[rev-vdW-DF2] Au2CuSn (P-6m2): volume per atom = 20 Å³ per atom
[DFT-PBEsol] AlTaO4 (P2/c): volume per atom = 10 Å³ per atom [measured: AlTaO4 (C2/m): volume = 11.73 Å³/atom (diffraction)]
[GFN1-xTB (tight binding)] 2H-WS2 (P63/mmc) (remark: doubtful: it relaxed to a cell whose proportions differ from the given one's by over 8%): volume per atom = 17 Å³ per atom [measured: volume = 17.68 Å³/atom (diffraction)]
[DFT-PBE] TaNbC (P3m1), +3% biaxial strain in the (11-20) plane: volume per atom = 15 Å³ per atom
[PBE+D3(BJ)] zirconium ditelluride (P-3m1), (0001) plane strained biaxially by +1.5%: volume per atom = 29 Å³ per atom
[MACE-MPA-0 (machine-learned potential)] ZrIn3N4 (Pm-3m): volume per atom = 13 Å³ per atom
[SevenNet-l3i5 (machine-learned potential)] Ba2PbSnO6 (P4/mmm), (001) plane strained biaxially by -1%: volume per atom = 15 Å³ per atom
[MACE-MPA-0 (machine-learned potential)] orthorhombic tridymite (SiO2) (C2221): volume per atom = 16 Å³ per atom [measured: volume = 15.08 Å³/atom (diffraction)]
[SevenNet-0 (machine-learned potential)] CSi9 (I-4): volume per atom = 18 Å³ per atom
[DFT-PBEsol] InMo3 (Fm-3m): volume per atom = 16 Å³ per atom
[PET-OMAD-S (machine-learned potential)] CuZr (Cm), (100) plane strained biaxially by +1%: volume per atom = 17 Å³ per atom
[DFT-PBEsol] Pb2TiSnO6 (Pmm2): volume per atom = 13 Å³ per atom
[DFT-r2SCAN] OsRuB4 (Pmm2), (001) plane strained biaxially by -1%: volume per atom = 9 Å³ per atom
[PBE+D4] MgZn2O3 (P-3m1), 12 GPa: volume per atom = 9 Å³ per atom
[DFT-PBE] Ca2Cu6P5 (I4/mmm), +2% biaxial strain in the (001) plane: volume per atom = 16 Å³ per atom
[DFT-PBEsol] Au3In (Pm-3m): volume per atom = 18 Å³ per atom [measured: Au3In (Pmmn): volume = 17.98 Å³/atom (diffraction)]
[optB88-vdW] ZrSSe (R3m): volume per atom = 24 Å³ per atom
[DFT (LDA)] GaAlP2 (P-4m2): volume per atom = 20 Å³ per atom
[DFT-PBEsol] Li6BiAs (P4/mmm): volume per atom = 16 Å³ per atom
[DFT-PBEsol] Co7NiSi8 (R3): volume per atom = 11 Å³ per atom
[SevenNet-0 (machine-learned potential)] Sr2CuCoO6 (P4/mmm): volume per atom = 12 Å³ per atom
[DFT-r2SCAN] BaPbHfZrO6 (Pmmm): volume per atom = 14 Å³ per atom
[SCAN] SnGeSe2 (P4/mmm): volume per atom = 25 Å³ per atom
[DFT-PBE] IrCuAl2 (P4/mmm): volume per atom = 14 Å³ per atom
[DFT-PBEsol] MgLaScO4 (I4mm): volume per atom = 12 Å³ per atom
[DFT-PBEsol] Cu3TaTe3Se (R3m), (10-10) plane strained biaxially by +2.4%: volume per atom = 25 Å³ per atom
[AM05] MoSiC2 (P-4m2), (001) plane strained biaxially by +2%: volume per atom = 12 Å³ per atom
[DFT (LDA)] Al3B5As8 (Cm): volume per atom = 17 Å³ per atom
[PBE+U] hafnium titanate (I-4m2): volume per atom = 13 Å³ per atom
[DFT-PBEsol] Cd3Y2In3 (P-6m2): volume per atom = 26 Å³ per atom
[MACE-MPA-0 (machine-learned potential)] WTi3Si4 (Pm), at 5 GPa: volume per atom = 14 Å³ per atom
[DFT-PBEsol] Pd4Co2Si3 (Amm2), FM ordering: volume per atom = 13 Å³ per atom